First-principles data

[r2SCAN+U+rVV10] Pt₃CoO₆ (Cmmm): largest atomic moment = 2.65 μB, magnetisation = 0.00 T, lead of parallel spins over the best other order = -4 meV per magnetic atom
[RPBE] ZnRh₂Si (Fm3̄m), (110) face, slab: large: adsorption energy of C by RPBE = 2.855 eV
[r2SCAN0] PbSr₂₆O₂₇ (Fm3̄m): density = 5.29 g/cm³, energy above competing phases = 8 meV/atom
[DFT (r2SCAN)] Al₃Fe₁₄Dy₂ (R3̄m), (022̄1) face: surface energy = 1.91 J/m²
[DFT (PBEsol)] tetragonal CrB: calculated band gap = 0.00 eV; vs experimental value: CrB (orthorhombic, Bf type, Cmcm): band gap 0 eV (metallic, no gap)
[DFT (r2SCAN)] Sn₁₅Be₁₆RhAs₃₂ (P2): magnetic moment = 0.00 μB per atom
[DFT (r2SCAN)] Ba₂P₂Se₆ (P2₁/c): density = 4.54 g/cm³, energy above competing phases = -71 meV/atom, cohesive energy = 3.81 eV/atom
[DFT (r2SCAN)] AuAg₂Ca (I4/mmm): density = 9.46 g/cm³, energy above competing phases = 91 meV/atom, cohesive energy = 3.15 eV/atom, states at Fermi level = 0.39 per eV per atom
[DFT (PBEsol)] PtMo₂₄W₇ (Fm3̄m), (311) face: surface energy = 3.43 J/m²
[DFT (r2SCAN)] In₂La (Imma): shear modulus = 33 GPa, Young's modulus = 82 GPa
[DFT (PBEsol)] NiGe (P4/nmm): formation energy = -0.27 eV per atom
[a hydrogen-like model (on r2SCAN+rVV10's band mass)] ordered CdTe₀.₅Se₀.₂₅S₀.₂₅ (I4̄2m), point defect Liᵢ (remark: a hydrogen-like estimate): defect's donor level, below the conduction-band bottom = 0.01 eV, defect's deepest level, from the nearer band edge = 0.01 eV
[r2SCAN+U] MnB₂O₄ (Pbcn): bulk modulus = 77 GPa
[HSEsol] NiNd₈Ag₇Cs₁₆Br₄₈ (I4/mmm): density = 4.60 g/cm³, energy above competing phases = 34 meV/atom
[DFT (r2SCAN)] Hf3CN2 (Immm), (105) surface: surface energy = 2.03 J/m²
[DFT (r2SCAN)] Ca₅Ge₃O₁₁ (P1̄), (011̄) face: ionization energy = 5.90 eV
[r2SCAN+rVV10] Sn4S5 (I4/m): volume = 24.0 Å³ per atom
[optB86b-vdW] Ta₂S (P4/nmm): volume = 16.8 Å³ per atom; vs experimental value: Ta2S (Pbcm): volume 17.35 Å³/atom (diffraction)
[r2SCAN+rVV10] Zr2CSe MAX phase (P63/mmc): bulk modulus = 163 GPa
[hybrid DFT (HSE06)] Sr₅Ge₂N₆ (C2/c): formation energy = -0.64 eV per atom
[hybrid DFT (HSE06)] wurtz-stannite CdAg₂SiS₄: volume = 22.5 Å³ per atom
[DFT (r2SCAN)] MoScN₂ (C2/m), (101) face: surface energy = 1.49 J/m²
[DFT (r2SCAN)] Rb2HgSnTe4 (I-42m), (110) surface: surface energy = 0.19 J/m²
[r2SCAN, for its lowest face] Co₃H (P6₃/mmc): surface energy = 1.37 J/m², work function = 4.78 eV